1. copper in Fm-3m, Al_Cu–Si_Cu defect pair, separated by 4.40 Å, their lattice sites by 4.37 Å, 2 host atoms adjacent to both, 108-site supercell: PBEsol on rescaled r2SCAN geometries (remark: the same calculation in r2SCAN missed its lab check on indium's pairs in Cu and Ag; may not be converged with the k-mesh) binding energy (positive for attraction) -0.006 eV
2. Ba3Sn5 in Cmcm, cell setting with b < a < c: r²SCAN unit-cell edge length a 11.121 angstrom, length of lattice vector b 9.121 angstrom, c-axis lattice parameter 11.233 angstrom [measured: a = 10.995, b = 8.987, c = 11.176 Å (on the paper's own axes)]
3. planar-constrained hexagonal h-AlN with 16.7% of the cations replaced by B, +2% biaxial strain relative to the wurtzite phase's (0001) plane, one Al40B8N48 SQS cell: LDA (remark: not checked against measurements) cell parameter a 3.062 angstrom, c-axis lattice parameter 4.545 angstrom
4. aluminum oxide in R-3c, corundum lattice, stretched along [2-1-10] with full lateral and shear relaxation: PBEsol (remark: the same calculation in r2SCAN missed its lab check; in r2SCAN an instability sets in before the peak) tensile σ_ideal (first true-stress peak) 39.3 GPa
5. alpha-quartz silica in P3221, Va_Si center, spin state with total moment 1 μB for defect charge -1 and 0 μB for defect charge -2, metastable form of the defect at charge -2: r²SCAN (remark: one charge is never the lowest (negative U); this method missed its lab check) ε(-/2-) − Ev 3.45 eV, Ec − ε(-/2-) 3.15 eV
6. the gas-phase ion-pair formation e⁻ + BMe2(OtBu) → BMe(OtBu)⁺ + CH3⁻ + e⁻: PBE0-D3(BJ)//ωB97X-D3(BJ) (remark: not checked against measurements) thermodynamic energy threshold E_thr at 0 K 9.52 eV
7. OH-terminated amorphous Ta2O5 (4.7 OH nm⁻²), reaction C4H12NSi* + H2O → C4H13NOSi + H* at a full inhibitor layer of bis(dimethylamino)dimethylsilane (bound by SiMe2(NMe2)2 + H* → SiC4H12N* + C2H7N; 3.1 per nm²), surface cell area 1.27 nm², p = 10 Pa: transition-state theory on rev-vdW-DF2//r2SCAN+rVV10 (remark: r2SCAN+rVV10 missed its lab check on layers' densities and losses; a higher saddle may lie on the way; one patch of a glass that a learned potential made; the loss may only thin the layer; the slab has a lower form; with estimated vibrations) log10 of the net rate per site in s⁻¹ at 150 °C, ignoring competing reactions -12.1, log10 of the net rate per site in s⁻¹ at 250 °C, ignoring competing reactions -9.8, log10 of the net rate per site in s⁻¹ at 350 °C, ignoring competing reactions -8.2, log10 of the net rate per site in s⁻¹ at 450 °C, ignoring competing reactions -7.1
8. bare W(110), Cl atom (in ClMoO2; bonded to Mo) of the adsorbed product of the step MoO2Cl2 → MoO2Cl* + Cl*, coverage 0.88 per nm²: RPBE ΔSCF on r2SCAN+rVV10 geometries (remark: not checked against measurements; the product may have lower forms) Cl 2p3/2 binding energy shift relative to Cl bonded to Mo in gas-phase MoO2Cl2 (work function of the adsorbate-free surface added) -3.71 eV
9. an adlayer of Al(CH3) on Mo(110), 1.12 nm² cell: rev-vdW-DF2 (remark: not checked against measurements; lies above a mixture of thinner and denser layers in rev-vdW-DF2) E_f per adsorbate at 5.3 nm⁻² (average, referenced to Al(s), CH4(g) and H2(g)) -0.83 eV
10. amorphous In-Ga-Zn oxide (In:Ga:Zn = 1:4:1), O atom (bonded to 2 In and 1 Ga; 3.15 Å from the defect) at an O vacancy (charge 0; the missing O was bonded to 1 In and 2 Ga; nearest metals In at 1.1 Å, Ga at 1.5 Å, Ga at 3.2 Å, Ga at 3.3 Å and Ga at 3.4 Å): r²SCAN (remark: such values missed their lab check; a learned potential made the glass; includes a lasting rearrangement of the glass) electric quadrupole coupling constant C_Q of the O-17 nucleus 4.77 MHz, quadrupolar asymmetry 0.48
11. gaseous Rh(C2H4), name: (ethylene)rhodium: B2GP-PLYP-D3(BJ)//ωB97X-D3(BJ) (remark: not checked against measurements) IE_v 7.32 eV, adiabatic ionization energy 7.20 eV, EA_vert 0.26 eV, adiabatic electron affinity (AEA) 0.29 eV, anion vertical detachment energy 0.28 eV
12. bare C54-TiSi2(001) versus amorphous SiO2 with 4.1 OH per nm², initial uptake of tricarbonyl(trimethylenemethane)ruthenium with no inhibitor, precursor at 10 Pa: transition-state theory on r2SCAN+rVV10 (no better than guessing on published processes) (remark: this method missed its lab check on sticking probabilities; first steps on ideal surfaces, not a film's selectivity; one patch of a glass that a learned potential made; the reference surface relaxed to a lower form; the slab has a lower form; this approach missed its lab check on selectivity; uptake on TiSi2(001) may be too high) log10 of the uptake rate on TiSi2(001) over that on SiO2 at 150 °C 7.6
13. alpha-molybdenum disilicide, Zn_Mo center: RPBE (remark: not checked against measurements) algebraically smallest eigenvalue of Pij, the elastic dipole tensor (positive if the crystal expands) 0.3 eV, intermediate eigenvalue of the elastic dipole tensor (positive for lattice expansion) 7.1 eV, P1 (elastic dipole principal values ordered P1 ≥ P2 ≥ P3, positive for dilatation of the crystal) 7.1 eV
14. O2 adsorbed on Si-terminated ZrSi2(021) (axes c < a < b): RPBE//rev-vdW-DF2 (remark: the same calculation in rev-vdW-DF2 missed its lab check; some starts fell apart, so it may be short-lived) E_ads (negative if bound) -2.22 eV, formation energy w.r.t. H2O(g) + H2(g) 2.50 eV
15. I in place of one Si atom in the top plane of the Co/Si-terminated CoSi(100) surface, I relaxes off the site: RPBE on rescaled rev-vdW-DF2 geometries (remark: the same calculation in rev-vdW-DF2 missed its lab check on pure metals) energy change on moving the impurity to this site from an equivalent site 4.4 Å below the surface -5.73 eV
16. amorphous Si3N4 with 4.3 NH2 and 4.3 NH per nm², (ethylcyclopentadienyl)(pyrrolyl)ruthenium adsorbed on a full inhibitor layer of acetylacetone (enol) (bound by Hacac + NH2* → C5H7O2* + NH3; 3.4 per nm²), 1.16 nm² cell: r2SCAN+rVV10 (remark: one patch of a glass that a learned potential made; the slab has a lower form) nearest-neighbor distance from the molecule's Ru to inhibitor H 3.09 angstrom, Ru height of the precursor above the pristine layer's top heavy atom 2.3 angstrom, net Bader charge of the adsorbed molecule 0.02 e
17. gaseous MnI2⁺, quintet, cation of: manganese diiodide: ωB97X-D3(BJ) vibrational zero-point energy 0.036 eV
18. m-hafnia, nearest-neighbor C_O–Ca_Hf pair, charge +2, at a 3-fold site of O, C1 symmetry, local vibrational mode: the highest of 2, mainly a stretch of O-C: r²SCAN KE(defect C)/KE(mode) 0.61, squared amplitude of the normalised mass-weighted eigenvector on one O atom at a distance of 1.29 Å from the defect C 0.36
19. loss of one F atom from adsorbed Ti(NH)F3 to the N/Ti-terminated TiN(100) surface, leaving Ti(NH)F2* and F*: harmonic transition-state theory on optB88-vdW//rev-vdW-DF2 (remark: the same calculation in rev-vdW-DF2 missed its lab check on barriers) log10 of the forward rate constant in s⁻¹ at 200 °C -3.4, log10 of the forward rate constant in s⁻¹ at 300 °C -0.4, log10 of the forward rate constant in s⁻¹ at 400 °C 1.7, log10(k_rev/s⁻¹) at 300 °C, per site at unit coverages 5.6
20. bare (111) facet of bixbyite-structured Y2O3, ligand transfer O* + SOCl2 → O-SOCl* + Cl*, which hands Cl to a top Y atom (originally bonded to 5 O), 1.94 nm² surface cell: RPBE//r2SCAN+rVV10 (remark: not checked against measurements) adsorption energy before reaction (negative if bound) -0.36 eV, E(product) − E(separated reactants) -0.54 eV
21. HfO2 on In3GaZn2O8 (both amorphous), In atom (bonded to 5 O at 2.06 to 2.20 Å; 2.6 Å from the defect's centre; 3.2 Å into the amorphous In3GaZn2O8 from the interface) at N on O's site with added H (charge +3; spin moment 1 μB; 1.8 Å into the amorphous In3GaZn2O8 from the interface) in a stack: PBEsol ΔSCF on HSE06 geometries (remark: atoms' shifts narrowly missed their lab check; one small model of the interface; includes a wider rearrangement of the stack; atoms move off their sites; a lower structure may be missing) contribution of initial-state effects to the indium 3d XPS shift compared with the same atom without the defect 0.64 eV, In 3d chemical shift due to final-state effects, relative to the same atom in the defect-free system 0.02 eV
22. diamond cubic silicon in Fd-3m, Be_Si center, global-minimum configuration found for each charge state: HSE06 change in defect formation energy at -1.5% volumetric strain under hydrostatic deformation, charge state -2, Fermi level at the VBM -73 meV, change in defect formation energy at +1.5% volumetric strain under hydrostatic deformation, charge state -2, Fermi level at the VBM 65 meV, formation energy shift for q = -2 at EF = EV under -2% in-plane biaxial strain on (001), energetically preferred orientation -321 meV, formation energy shift for q = -2 at EF = EV under +2% in-plane biaxial strain on (001), energetically preferred orientation -236 meV, ΔE_form (-1% strain, uniaxial stress ∥ [110], q = -2, EF at VBM, most stable orientation) -176 meV, ΔE_form (+1% strain, uniaxial stress ∥ [110], q = -2, EF at VBM, most stable orientation) -54 meV
23. gas-phase DEA reaction WOS + e⁻ → WS⁻ + O: B2GP-PLYP-D3(BJ)//ωB97X-D3(BJ) (remark: not checked against measurements; a ground state's spin is unsure; spin-contaminated) thermodynamic energy threshold E_thr at 0 K 5.82 eV
24. a-InGaZnO (In:Ga:Zn = 2:1:1), In atom (bonded to 5 O; 3.76 Å from the defect) at an O vacancy holding two H (charge 0; as two H on metals; the missing O was bonded to 1 In, 1 Ga and 2 Zn; nearest metals In at 1.9 Å, Ga at 2.0 Å, Zn at 2.1 Å, Zn at 2.2 Å and Zn at 3.6 Å): LAK on r2SCAN geometries (remark: such values missed their lab check, which had only other elements; a learned potential made the glass) ¹¹⁵In NQCC (C_Q) 223 MHz
25. gaseous IrCp(C2Me2)⁻, doublet, anion of: (2-butyne)(cyclopentadienyl)iridium: ωB97X-D3(BJ) vibrational zero-point energy 4.572 eV
26. Ti5Si3 in P63/mcm, Ti on Si's site paired with one Si vacancy: r²SCAN (remark: this method missed its lab check on diffusion in compounds; a lower path may exist; uses lower magnetic states in which it wasn't relaxed) basal-plane migration energy 3.47 eV, activation energy for diffusion in the basal plane (formation + migration), stoichiometric crystal at 300 °C 6.93 eV, basal-plane migration barrier relative to the lowest metastable state on the path 3.42 eV
27. gaseous Re(OH)3, name: trihydroxorhenium: r2SCAN-D4//ωB97X-D3(BJ) (remark: not checked against measurements) IE_v 7.59 eV, EA_vert 0.28 eV, adiabatic electron affinity (AEA) 0.44 eV, anion vertical detachment energy 1.45 eV
28. wurtzite beryllium oxide in P63mc, Ta_Be center: G0W0 from r2SCAN + r2SCAN relaxation energies (remark: spin-orbit coupling matters here, and is left out; less sure for a partly filled d or f shell; an unsure finite-size correction; the host's gap may be too narrow; not converged with the cell's size; not checked against measurements) ε(3+/2+) − Ev 4.01 eV
29. gas-phase reaction CrI → Cr + I: r2SCAN-D4//PBE0-D3(BJ) bond-breaking enthalpy at 298 K 248.7 kJ/mol
30. tetragonal P42/nmc ZrO2 with N occupying 3.12% of anion sites and compensating V_O on 1.56% of O sites, supercell of Zr32O61N2, σij = 0 for all components: PBEsol (remark: not checked against measurements) shortest pseudocubic lattice parameter 5.072 angstrom, intermediate pseudo-cubic cell parameter 5.076 angstrom, longest pseudocubic lattice constant 5.159 angstrom
31. the aqueous conversion of [GeF4(OH)(H2O)]⁻ (octahedral, singlet) to [GeF4(OH)]⁻ (trigonal bipyramidal, singlet), balanced by liquid water: LC-ωPBE-D3(BJ)/SMD//B3LYP-D4 with no outer waters (remark: not checked against measurements) standard Gibbs energy change (ΔG°, 25 °C) -9.4 kJ/mol
32. amorphous InGaZnO4 with a surface OH density of 6.9 nm⁻², Cl atom (in Cl4HOSi2; bonded to Si; one of 4 alike) of the adsorbed product of the step O-Si(SiCl3)Cl2* + H2O → O-Si(SiCl3)Cl(OH)* + HCl (earlier: Si2Cl6 binds at O-H and loses Cl as HCl; SiCl3 = trichlorosilyl), surface concentration Γ = 0.86 nm⁻²: r2SCAN ΔSCF on r2SCAN+rVV10 geometries (remark: not checked against measurements; one small patch, and a learned potential made the glass; the surface is metastable, as it has a lower form; the product may have lower forms) EB(Cl 2p3/2) − EB(Cl 2p3/2, Cl bonded to Si in Si2Cl6 gas) -1.31 eV, initial-state component of the Cl 2p3/2 binding energy shift with respect to Cl bound to Si in gaseous Si2Cl6 -0.58 eV, final-state component ΔE_final of the Cl 2p3/2 shift from Cl bonded to Si in Si2Cl6 gas -0.73 eV